DFT results

K2BaIrO5 in Immm by CHGNet 0.3.0 (machine-learned potential) → atomic volume 16.7 Å3/atom
beta-O in R-3m, pressure: 1.5 GPa by DFT-LDA → magnetic moment 1.00 μB/atom
SnBe3S3Se in Pmm2 by TASK → calculated band gap 0.78 eV
TiW in I41/amd by DFT-LDA → calculated band gap 0.00 eV
HfTiO4 in Cmmm, lattice parameters set to HfGeO4 values by MS2 → calculated direct gap E_g,dir 2.838 eV
Zr2FeN in P63/mmc by r²SCAN (remark: doubtful) → formation enthalpy -0.80 eV per atom
Y2Co5P2 in P4/mmm by HSE → density of states within about 0.2 eV of the Fermi energy 0.305 states/eV per atom, spin polarisation near the Fermi level -25.45 %, largest local magnetic moment (spin contribution) 1.787 μB
SrMg2Au2Sn2 in R-3m by GGA-PBEsol → density of states within about 0.2 eV of the Fermi energy 0.251 states/eV per atom
MnRu3Al2 in P4/mmm by GGA-PBEsol (remark: not the ground state) → calculated band gap 0.00 eV
orthorhombic ZnGeN2 in Pna21, uniaxial [001] strain of -1% by r²SCAN → lattice constant a 5.463 Å, lattice constant b 6.449 Å, cell length c 5.141 Å, ρ 6.088 g/cm^3, mean distance to the closest neighbouring atom 1.898 Å, d_min(Ge–first shell) 1.852 Å [measured: ZnGeN2 (ordered orthorhombic, wurtzite-derived, Pna21): a = 6.44, b = 5.467, c = 5.191 Å (Pna21 setting, x-ray diffraction, on the paper's own axes)]
GeTl2S4 in C2/m by MS2 (remark: doubtful: it includes the strain energy of another functional's geometry) → formation enthalpy -0.08 eV per atom
Hg2Zn5S4Se3 in R3m by r²SCAN → atomic volume 22.7 Å3/atom
AlB2N3 in P63/m by HSE → calculated direct gap E_g,dir 4.164 eV, directional harmonic mean hole mass ⟨1/m_h*⟩⁻¹ 1.184 m₀
Ga4AlBN6 in R3 by PET-OMat-S+D3(BJ) (machine-learned potential) → single-crystal elastic constant C44 117.1 GPa, isotropic Poisson ratio (VRH) 0.233, hardness (Vickers, empirical estimate) 19.57 GPa, polycrystalline longitudinal elastic wave velocity v_l 8.288 km s⁻¹, polycrystalline transverse sound velocity 4.891 km s⁻¹, Debye temperature from elastic constants 743.1 K
NaCl-type HgTe by WC → atomic volume 27.2 Å3/atom [measured: HgTe (F-43m): volume = 34.01 Å³/atom (diffraction)]
YTeF in P63/mmc, +3.6% uniaxial strain along [11-20] by r²SCAN → atomic volume 24.9 Å3/atom
CuMg2GaTe4 in I-42m by GGA-PBEsol → calculated direct gap E_g,dir 0.901 eV
La2Ni4Sb2CN in C2/m, +1.5% uniaxial strain along [010], other dimensions held by PET-OMAD-S (machine-learned potential) → E_strained − E_unstrained 2.251 meV per atom, σ (uniaxial, tension positive) 2.944 GPa
TaPtSe4 in P2/m, at 0.5 GPa by r2SCAN+D3(BJ) → density of states within about 0.2 eV of the Fermi energy 0.514 states/eV per atom
LiTaS3 in R3c by MACE-MPA-0 (machine-learned potential) → single-crystal elastic constant C11 68.24 GPa, single-crystal elastic constant C12 37.11 GPa, single-crystal elastic constant C13 27.90 GPa, single-crystal elastic constant C33 93.26 GPa, single-crystal elastic constant C44 -10.88 GPa
AgAuS in P1, P1 order with 62% unlike pairs by PET-OMat-S+D3(BJ) (machine-learned potential) → Voigt–Reuss–Hill shear modulus 6.71 GPa, Hill-averaged Young's modulus 19.11 GPa, max. Γ phonon freq. (computed cell) 404.1 cm^-1, isotropic Poisson ratio (VRH) 0.424, polycrystalline longitudinal elastic wave velocity v_l 2.471 km s⁻¹, polycrystalline transverse sound velocity 0.897 km s⁻¹
WNi5PtCu5 in Cm by EAM (force field) (remark: doubtful: it relaxed to a cell whose proportions differ from the given one's by over 8%) → atomic volume 11.7 Å3/atom
Hf2GeSiO8 in P-4m2, +1.5% biaxial strain in (001), no Poisson relaxation by GW (G0W0@PBEsol) → calculated direct gap E_g,dir 5.104 eV
Zn2AlNS2 in Cmc21 by RS-DDH → calculated band gap 3.85 eV